At the DFT-r2SCAN level, HfMg2GeSe6 (space group R3) shows a frequency of the lowest Γ-point optical mode (negative values denote imaginary frequencies) of 56.08 cm⁻¹.

According to DFT-PBEsol, Ru3WSi4 (space group R3) (+0.75% shear strain between [11-20] and [1-100]) has a frequency of the lowest Γ-point optical mode (negative values denote imaginary frequencies) of 137.8 cm⁻¹.

According to DFT-r2SCAN, MgCd3S3Te (space group P3m1) has a frequency of the lowest Γ-point optical mode (negative values denote imaginary frequencies) of 25.32 cm⁻¹.

At the DFT-HSE06 level, MgPd2Ga (space group P4/mmm) (remark: doubtful: it relaxed to a cell whose proportions differ from the given one's by over 8%) shows a frequency of the lowest Γ-point optical mode (negative values denote imaginary frequencies) of 88.32 cm⁻¹.

At the DFT-r2SCAN level, HgZnCuBTe4 (space group I-4) shows a frequency of the lowest Γ-point optical mode (negative values denote imaginary frequencies) of 38.31 cm⁻¹.

At the DFT-PBEsol level, PdYP (space group P63/mmc) (+3% biaxial strain in the (0001) plane) shows a frequency of the lowest Γ-point optical mode (negative values denote imaginary frequencies) of -52.03 cm⁻¹.

At the HISS+SOC level, L12 Rh3Ta (+2.4% uniaxial strain along [001]) shows a frequency of the lowest Γ-point optical mode (negative values denote imaginary frequencies) of 118.4 cm⁻¹.

According to HISS, LaAu2GeSi (space group I4mm) has a frequency of the lowest Γ-point optical mode (negative values denote imaginary frequencies) of 53.75 cm⁻¹.

According to DFT (LDA), ZnAgHfMg (space group F-43m) has a frequency of the lowest Γ-point optical mode (negative values denote imaginary frequencies) of 121.8 cm⁻¹.

At the DFT (LDA) level, TiSnGe2Te2 (space group P4mm) (+2.4% uniaxial strain along [001], other dimensions held) shows a frequency of the lowest Γ-point optical mode (negative values denote imaginary frequencies) of 27.82 cm⁻¹.

At the DFT-r2SCAN level, Ga5P4Sb (space group R3m) (at 6 GPa) shows a frequency of the lowest Γ-point optical mode (negative values denote imaginary frequencies) of 39.86 cm⁻¹.

According to PET-MAD-S 1.6 (machine-learned potential), hexagonal diamond Si (space group P63/mmc) has a frequency of the lowest Γ-point optical mode (negative values denote imaginary frequencies) of 118.8 cm⁻¹, an isotropic average of the lattice thermal conductivity tensor at 300 K of 129.9 W/(m·K), an in-plane (⊥ c) lattice thermal conductivity at 300 K of 130.1 W/(m·K), a c-axis lattice thermal conductivity at 300 K of 129.5 W/(m·K) and an average κL at 300 K (isotopically pure) of 139.2 W/(m·K). In experiments on Si (Fd-3m), the thermal conductivity is 150 W/(m K) (bulk). In experiments on Si (diamond, Fd-3m), the thermal conductivity is 1.57 W/(cm K), or 157 W/(m K) and the thermal conductivity is 1.5 W/(cm K).

According to SevenNet-0 (machine-learned potential), PbAgRbF6 (space group P312) has a frequency of the lowest Γ-point optical mode (negative values denote imaginary frequencies) of 22.23 cm⁻¹.

At the DFT-r2SCAN level, Pd2HfMg (space group Fm-3m) shows a frequency of the lowest Γ-point optical mode (negative values denote imaginary frequencies) of 101.2 cm⁻¹.

At the DFT-PBEsol level, CuLaAs (space group P-6m2) shows a frequency of the lowest Γ-point optical mode (negative values denote imaginary frequencies) of 97.03 cm⁻¹, a basal-plane ρe-ph at 300 K of 66.30 μΩ·cm, a ρc (phonon-limited, 300 K) of 105.7 μΩ·cm, an electron-phonon coupling constant λ of 0.707 and a 300 K electron mean free path of 2.281 nm.

According to r2SCAN+D3(BJ), PtZrHfS6 (space group P3m1) (+1.5% biaxial strain in the (0001) plane) has a frequency of the lowest Γ-point optical mode (negative values denote imaginary frequencies) of 22.94 cm⁻¹.

At the rev-vdW-DF2 level, 2H-SnS2 (space group P-3m1) (at 1.5 GPa) shows a frequency of the lowest Γ-point optical mode (negative values denote imaginary frequencies) of 198.9 cm⁻¹, an isotropic average of the lattice thermal conductivity tensor at 300 K of 9.924 W/(m·K), an in-plane (⊥ c) lattice thermal conductivity at 300 K of 13.33 W/(m·K) and an average κL at 300 K (isotopically pure) of 10.17 W/(m·K). As measured, SnS2 (P-3m1) has a thermal conductivity of 3.45 W/(m K) (nanostructure, 16 nm, in the basal plane, 295 K, microfabricated thermoelectric measurement platform).

At the DFT-r2SCAN level, SnHfSi2CGe3 (space group Cm) shows a frequency of the lowest Γ-point optical mode (negative values denote imaginary frequencies) of 48.65 cm⁻¹.

At the DFT-r2SCAN level, Al2NaLiS4 (space group I-4) (on the lattice of LiAgAl2S4) shows a frequency of the lowest Γ-point optical mode (negative values denote imaginary frequencies) of 103.7 cm⁻¹, a direction-averaged optical dielectric constant of 3.868, a polarization-averaged long-wavelength refractive index of 1.967 and a linear birefringence (e-ray index minus o-ray index) of 0.043.

According to r2SCAN+D3(BJ), AsSeCl (space group P3m1) (+3% biaxial strain in the (0001) plane) has a frequency of the lowest Γ-point optical mode (negative values denote imaginary frequencies) of 70.04 cm⁻¹.

At the DFT-HSE06 level, AlGaSb2 (space group R3m) shows a frequency of the lowest Γ-point optical mode (negative values denote imaginary frequencies) of 42.22 cm⁻¹.

According to DFT-r2SCAN, Zn3Cd3S2Se4 (space group P3m1) has a frequency of the lowest Γ-point optical mode (negative values denote imaginary frequencies) of 25.22 cm⁻¹, an isotropic average of the lattice thermal conductivity tensor at 300 K of 5.200 W/(m·K), an in-plane (⊥ c) lattice thermal conductivity at 300 K of 5.779 W/(m·K) and an average κL at 300 K (isotopically pure) of 5.327 W/(m·K).

At the HSE06+D3(BJ) level, Hg2AsI2 (space group P-1) (on the lattice of Hg2SbI2) shows a frequency of the lowest Γ-point optical mode (negative values denote imaginary frequencies) of 25.22 cm⁻¹.

At the PET-MAD-S 1.6 (machine-learned potential) level, TiSn3C4 (space group P3m1) shows a frequency of the lowest Γ-point optical mode (negative values denote imaginary frequencies) of 73.88 cm⁻¹.

At the DFT-r2SCAN level, chalcopyrite GaCuS2 (-0.75% biaxial strain in the (001) plane) shows a frequency of the lowest Γ-point optical mode (negative values denote imaginary frequencies) of 84.37 cm⁻¹.

According to DFT-PBEsol, Au3Zn2 (space group Immm) has a frequency of the lowest Γ-point optical mode (negative values denote imaginary frequencies) of 50.30 cm⁻¹.

At the DFT (LDA) level, CaMgTe2 (space group P4/mmm) shows a frequency of the lowest Γ-point optical mode (negative values denote imaginary frequencies) of 39.64 cm⁻¹.

At the MACE-MPA-0 (machine-learned potential) level, YGe3 (space group Cmcm) (+1.6% biaxial strain in the (010) plane) shows a frequency of the lowest Γ-point optical mode (negative values denote imaginary frequencies) of -45.95 cm⁻¹.

At the GFN1-xTB (tight binding) level, B2NP (space group P-4m2) (at 4 GPa) shows a frequency of the lowest Γ-point optical mode (negative values denote imaginary frequencies) of 387.4 cm⁻¹.

At the BLYP level, Ba2Ag (space group I4/mmm) (remark: doubtful: it relaxed to a cell whose proportions differ from the given one's by over 8%) shows a frequency of the lowest Γ-point optical mode (negative values denote imaginary frequencies) of 51.22 cm⁻¹.

At the DFT-PBEsol level, InAg5 (space group P4/mmm) shows a frequency of the lowest Γ-point optical mode (negative values denote imaginary frequencies) of 68.22 cm⁻¹.

At the HSE12 level, Ga5Hf3 (space group Pmmm) shows a frequency of the lowest Γ-point optical mode (negative values denote imaginary frequencies) of 89.63 cm⁻¹.